r2SCAN predicts that AgGaSO5 in C2/c, no. 15 (keeping the AgInSO5 lattice) has a lowest optical phonon at the zone centre (negative if imaginary) of -69.81 cm⁻¹, a mean electronic relative permittivity of 3.338 and a long-wavelength refractive index (mean over directions) of 1.827.

HSE06 predicts that Ba3SrSi2S8 in C2, no. 5 has an elastic Debye temperature of 236.8 K.

vdW-DF3-opt2 predicts that TiNbVW in F-43m, no. 216 (-0.75% (001) biaxial strain) has a volume of 16 Å³ per atom.

PET-OMAD-S (machine-learned potential) gives In2Ga2P2SbAs in P2, no. 3 a formation energy of -0.2 eV per atom.

r2SCAN+D3(BJ)-ATM predicts that LaHfNbO6 in P-31c, no. 163 (remark: doubtful) has an electron effective mass of 3.21 electron masses.

mBEEF predicts that Mo4WRu3 in P4/mmm, no. 123 has a density of states within about 0.2 eV of the Fermi level of 1.145 states/eV per atom.

HSE12 predicts that Cu in Fm-3m (+0.5% biaxial strain in the (110) plane) has a density of states within about 0.2 eV of the Fermi level of 0.209 states/eV per atom and a mean Fermi velocity of 15.57 10⁵ m/s.

PBEsol predicts that LaRhZnGe2 in I-4m2, no. 119 has a formation energy of -0.7 eV per atom.

PBEsol predicts that InAlO3 in R32, no. 155 has an elastic constant C33 of 294.8 GPa, an elastic constant C44 of 82.25 GPa, a Poisson's ratio (Hill average) of 0.306, a longitudinal speed of sound in a polycrystal of 7.330 km/s, a transverse speed of sound in a polycrystal of 3.876 km/s and an elastic Debye temperature of 587.7 K.

r2SCAN+rVV10 gives CdZn3SeTe3 in R3m, no. 160 (remark: doubtful: it includes the strain energy of another functional's geometry) a formation energy of -0.6 eV per atom.

PET-OMat-S (machine-learned potential) gives SrRh3Ga2 in P6/mmm, no. 191 an elastic constant C44 of 65.66 GPa, a Poisson's ratio (Hill average) of 0.286, a longitudinal speed of sound in a polycrystal of 4.873 km/s, a transverse speed of sound in a polycrystal of 2.668 km/s and an elastic Debye temperature of 337.0 K.

PET-MAD-S 1.6 (machine-learned potential) predicts that MoAs2 in C2/m has a volume of 17 Å³ per atom. Experimentally, MoAs2 (C2) has a volume of 16.77 Å³/atom (diffraction).